HSE06 hybrid DFT predicts that lithium iron nitride (Li3FeN2) in #72 has a high-frequency dielectric constant of 5.55, a refractive index of 2.36, an optical anisotropy Δn of 0.493, a reflectivity below the band gap of 0.163 and an αel of 7.92 Å³ per formula unit.
r2SCAN+U and HSE06 predicts that Cs2NaCeCl6 in Fm-3m (remark: has imaginary modes) has a high-frequency dielectric constant of 2.58, a refractive index of 1.61, an optical anisotropy Δn of 0.000, a reflectivity below the band gap of 0.054, an αel of 27.1 Å³ per formula unit and a highest polar LO phonon frequency of 282 cm^-1.
HSE06 hybrid DFT predicts that InAl3Sb4 in P-43m has a high-frequency dielectric constant of 10.7, a refractive index of 3.26, an optical anisotropy Δn of 0.000, a reflectivity below the band gap of 0.282 and an αel of 44.4 Å³ per formula unit.
HSE06 hybrid DFT gives Y3Ga5HfO14 in #150 a high-frequency dielectric constant of 3.59, a refractive index of 1.90, an optical anisotropy Δn of 0.051, a reflectivity below the band gap of 0.096 and an αel of 31.3 Å³ per formula unit.
HSE06 hybrid DFT predicts that InAl(BO3)2 in #148 has a high-frequency dielectric constant of 3.19, a refractive index of 1.79, an optical anisotropy Δn of 0.087, a reflectivity below the band gap of 0.080 and an αel of 9.20 Å³ per formula unit.
HSE06 hybrid DFT gives barium orthosilicate (Ba2SiO4) in #11 a high-frequency dielectric constant of 2.94, a refractive index of 1.72, an optical anisotropy Δn of 0.023, a reflectivity below the band gap of 0.069 and an αel of 11.7 Å³ per formula unit. As measured, Ba2SiO4 (Pnma) has a refractive index of 1.83 (at 589 nm, greatest principal value).
HSE06 hybrid DFT predicts that Mg5VO6 in #12 has a high-frequency dielectric constant of 3.25, a refractive index of 1.80, an optical anisotropy Δn of 0.001, a reflectivity below the band gap of 0.082 and an αel of 11.6 Å³ per formula unit.
r2SCAN+U and HSE06 gives Co2Ta2O7 in #12 (remark: has imaginary modes) a high-frequency dielectric constant of 3.79, a refractive index of 1.95, an optical anisotropy Δn of 0.058, a reflectivity below the band gap of 0.103, an αel of 17.0 Å³ per formula unit and a highest polar LO phonon frequency of 1022 cm^-1.
HSE06 hybrid DFT gives PbSnTe2 in #166 a high-frequency dielectric constant of 30.0, a refractive index of 5.48, an optical anisotropy Δn of 0.012, a reflectivity below the band gap of 0.478 and an αel of 28.5 Å³ per formula unit. Experimentally, Pb0.50Sn0.50Te (alloy, Fm-3m) has an electronic permittivity of 39.3 (4.5e+20 carriers per cm³, 300 K, p-type, infrared reflectivity).
r2SCAN+U and HSE06 gives Fe6OF11 in #8 a high-frequency dielectric constant of 2.66, an ionic dielectric constant of 4.85, a refractive index of 1.63, an optical anisotropy Δn of 0.082, a reflectivity below the band gap of 0.058 and an αel of 18.4 Å³ per formula unit.
HSE06 hybrid DFT gives Sr5Ge2N6 in #15 a high-frequency dielectric constant of 4.89, a refractive index of 2.21, an optical anisotropy Δn of 0.013, a reflectivity below the band gap of 0.142 and an αel of 30.6 Å³ per formula unit.
r2SCAN meta-GGA gives Y2SnF8 in #12 (remark: has imaginary modes) a high-frequency dielectric constant of 2.93, a refractive index of 1.71, an optical anisotropy Δn of 0.058, a reflectivity below the band gap of 0.069, an αel of 13.4 Å³ per formula unit and a highest polar LO phonon frequency of 494 cm^-1.
HSE06 hybrid DFT predicts that Nd4MnOSe6 in #186 has a high-frequency dielectric constant of 7.62, a refractive index of 2.76, an optical anisotropy Δn of 0.042, a reflectivity below the band gap of 0.219 and an αel of 46.7 Å³ per formula unit.
r2SCAN meta-GGA predicts that strontium tungstate (SrWO4) in #36 (remark: has imaginary modes) has a high-frequency dielectric constant of 4.57, a refractive index of 2.14, an optical anisotropy Δn of 0.183, a reflectivity below the band gap of 0.131, an αel of 10.5 Å³ per formula unit and a highest polar LO phonon frequency of 914 cm^-1. Experiment gives SrWO4 (scheelite, I41/a) a refractive index of 1.8807 (single crystal, at 632.8 nm, along c, minimum deviation prism).
r2SCAN meta-GGA predicts that kappa-gallium oxide has a high-frequency dielectric constant of 3.88, an ionic dielectric constant of 13.3, a refractive index of 1.97, an optical anisotropy Δn of 0.026, a reflectivity below the band gap of 0.107 and an αel of 5.94 Å³ per formula unit. In the lab, Ga2O3 (Pna21) shows a refractive index of 1.94 (film, 185 nm, at 633 nm, spectroscopic ellipsometry). In the lab, Ga2O3 (β, C2/m) shows an electronic permittivity of 3.57.
HSE06 hybrid DFT gives BaGa4Sb2O12 in #87 a high-frequency dielectric constant of 3.54, a refractive index of 1.88, an optical anisotropy Δn of 0.060, a reflectivity below the band gap of 0.094 and an αel of 25.1 Å³ per formula unit.
r2SCAN+U and HSE06 gives double perovskite Ca2NiWO6 a high-frequency dielectric constant of 4.40, an ionic dielectric constant of 14.0, a refractive index of 2.10, an optical anisotropy Δn of 0.022, a reflectivity below the band gap of 0.125 and an αel of 14.6 Å³ per formula unit.
r2SCAN and r2SCAN+rVV10 gives C3HO6Tb in Pnma (remark: has imaginary modes) a high-frequency dielectric constant of 2.90, an ionic dielectric constant of 3.63, a refractive index of 1.70, an optical anisotropy Δn of 0.046, a reflectivity below the band gap of 0.068 and an αel of 11.1 Å³ per formula unit.
r2SCAN meta-GGA predicts that Ba3Sn2O7 in #139 has a high-frequency dielectric constant of 4.12, an ionic dielectric constant of 13.1, a refractive index of 2.03, an optical anisotropy Δn of 0.011, a reflectivity below the band gap of 0.116 and an αel of 22.6 Å³ per formula unit.
r2SCAN meta-GGA predicts that Na2SnTeO6 in #163 has a high-frequency dielectric constant of 3.07, an ionic dielectric constant of 5.05, a refractive index of 1.75, an optical anisotropy Δn of 0.202, a reflectivity below the band gap of 0.075 and an αel of 12.9 Å³ per formula unit.
HSE06 hybrid DFT predicts that sodium zinc fluoride (NaZnF3) in #62 has a high-frequency dielectric constant of 2.11, a refractive index of 1.45, an optical anisotropy Δn of 0.002, a reflectivity below the band gap of 0.034 and an αel of 3.72 Å³ per formula unit. In experiments on NaZnF3 (Pnma), the refractive index is 1.44 (powder, at 589 nm, grain immersion in white light).
r2SCAN meta-GGA gives 2-MnP4 in P-1 a high-frequency dielectric constant of 16.8, an ionic dielectric constant of 4.86, a refractive index of 4.10, an optical anisotropy Δn of 0.111, a reflectivity below the band gap of 0.370 and an αel of 14.6 Å³ per formula unit.
HSE06 hybrid DFT gives InSbSe in #6 a high-frequency dielectric constant of 7.60, a refractive index of 2.76, an optical anisotropy Δn of 0.411, a reflectivity below the band gap of 0.219 and an αel of 16.4 Å³ per formula unit.
r2SCAN+U and HSE06 predicts that DyFeO3 in Pnma has a high-frequency dielectric constant of 4.98, an ionic dielectric constant of 18.5, a refractive index of 2.23, an optical anisotropy Δn of 0.052, a reflectivity below the band gap of 0.145 and an αel of 7.66 Å³ per formula unit. As measured, DyFeO3 (Pnma) has a size of the birefringence of 0.034 (orthorhombic perovskite, at 633 nm).